Calculated properties

Q: What does DFT (PBE) give for CuBa₂O₂I (space group C2/m)?
A: The formation energy from the elements is -1.95 eV atom⁻¹.

Task: estimate the r²SCAN+rVV10 result for TaO₂F (space group P4/mmm).
Answer: formation energy from the elements -3.13 eV atom⁻¹

Task: estimate the r2SCAN meta-GGA result for InThPo (space group P4/nmm).
Answer: formation energy from the elements -0.75 eV atom⁻¹

Q: What does DFT (PBE) give for Au₂SrSi₂ (space group I4/mmm)?
A: The formation energy from the elements is -0.50 eV atom⁻¹.

Task: estimate the DFT (PBE) result for BeIr₂B₂ (space group I4/mmm).
Answer: formation energy from the elements -0.43 eV atom⁻¹

Task: estimate the DFT (PBE) result for In₃Y₅ (space group P6₃/mcm).
Answer: formation energy from the elements -0.43 eV atom⁻¹

Q: What does r2SCAN meta-GGA give for ordered Cs₀.₅Na₀.₅Pd₂P₂ (space group Amm2)?
A: The formation energy from the elements is -0.54 eV atom⁻¹.

Task: estimate the r2SCAN meta-GGA result for Cu₇La₄Sr₃O₂₁ (space group R3).
Answer: formation energy from the elements -1.98 eV atom⁻¹

Task: estimate the r²SCAN+rVV10 result for La₄C₂F₅ (space group Immm).
Answer: formation energy from the elements -2.81 eV atom⁻¹

Task: estimate the r2SCAN meta-GGA result for V₂TaCsO₈ (space group P2₁/m).
Answer: formation energy from the elements -2.74 eV atom⁻¹

Q: What does r2SCAN meta-GGA give for BaBr2·2H2O (space group C2/c)?
A: The formation energy from the elements is -1.57 eV atom⁻¹.
Experimentally, it has a formation enthalpy of -1366 kJ/mol for BaH4(BrO)2 (table of standard values taken from Lange's Handbook).

Task: estimate the r2SCAN meta-GGA result for omega-Al₇Cu₂Fe.
Answer: formation energy from the elements -0.21 eV atom⁻¹

Task: estimate the r²SCAN+U result for MnV2O7 (space group P312).
Answer: formation energy from the elements -2.10 eV atom⁻¹

Q: What does r2SCAN meta-GGA give for ScRh2Ge (space group I4/mmm)?
A: The formation energy from the elements is -0.91 eV atom⁻¹.

Task: estimate the r²SCAN+U result for FeInB₂O₆ (space group R-3).
Answer: formation energy from the elements -2.28 eV atom⁻¹

Task: estimate the r2SCAN meta-GGA result for Pt₃Zr₃Sc₂ (space group Cmcm).
Answer: formation energy from the elements -0.98 eV atom⁻¹